Simulation summary

compound & space group & case & theory & remark & V/N [Å³/atom] & observed \\
\hline
lead(II) selenide & Pm-3m & under 6 GPa pressure & r²SCAN & - & 24.4 & PbSe (Fm-3m) at ambient pressure: volume 28.45 Å³/atom (120 K, diffraction) \\
ZrGe2 & P6222 & - & SCAN & - & 17.9 & ZrGe2 (Cmcm): volume 17.78 Å³/atom (diffraction) \\
Rb2K2AuBr2Cl & P2/m & - & LDA & - & 34.2 & - \\
Ga3BN3P & Cm & at 9 GPa & PBEsol & - & 11.1 & - \\
Nb2Ge & I4/mcm & - & HSE06 & - & 16.8 & - \\
Gd6GeTe3Se2 & C2/m & - & r²SCAN & not the ground state & 27.8 & - \\
MgCdS2 & P-4m2 & - & r²SCAN & - & 24.0 & - \\
Ga2Al6N4Sb3As & Cm & +1.5% uniaxial strain along [010] & PBEsol & - & 18.2 & - \\
Mo2Co2Al & Immm & - & HSE06 & - & 13.1 & - \\
GaPdMn2N & P4/mmm & - & rSCAN & not the ground state; doubtful: it relaxed to a cell whose proportions differ from the given one's by over 8% & 13.2 & - \\
NiCu & P3m1 & under 4 GPa pressure & MEAM (force field) & - & 11.1 & - \\
SnBi2HfO6 & R3 & - & PBEsol & - & 14.9 & - \\
Cd4MgBeSe4Te2 & Pmm2 & under 3 GPa pressure & r²SCAN & - & 26.9 & - \\
rock-salt cadmium sulphide & Fm-3m & - & SevenNet-l3i5+D3(BJ) (machine-learned potential) & - & 20.0 & CdS (F-43m): volume 24.81 Å³/atom (diffraction) \\
ordered inverse spinel magnesium orthotitanate & - & - & r²SCAN & - & 10.7 & - \\
Ta2Al3 & C2/m & - & MACE-MPA-0 (machine-learned potential) & - & 16.2 & - \\
cubic Pt3Al & - & biaxially strained by -1.6% in the (110) plane & HSE06 & - & 14.4 & - \\
TeAsBr & P21/m & - & PET-OMat-S+D3(BJ) (machine-learned potential) & - & 29.0 & - \\
Ti4SnSiN2 & P-6m2 & - & PET-OMat-S (machine-learned potential) & - & 13.5 & - \\
Zr2Ge & P4/nmm & - & PBEsol & - & 19.5 & - \\
β-cristobalite silicon dioxide & I-42d & - & MACE-MPA-0 (machine-learned potential) & - & 15.8 & SiO2 (P3221): volume 12.56 Å³/atom (diffraction) \\
Ta5Nb3Mn4In4 & I4mm & under 5 GPa pressure & r²SCAN & - & 16.5 & - \\
Ta4VWMn2 & P4/mmm & biaxially strained by +2% in the (001) plane & PET-MAD-S 1.6 (machine-learned potential) & - & 15.8 & - \\
La5LuSb6 & C2/m & - & PET-MAD-S 1.6 (machine-learned potential) & - & 33.7 & - \\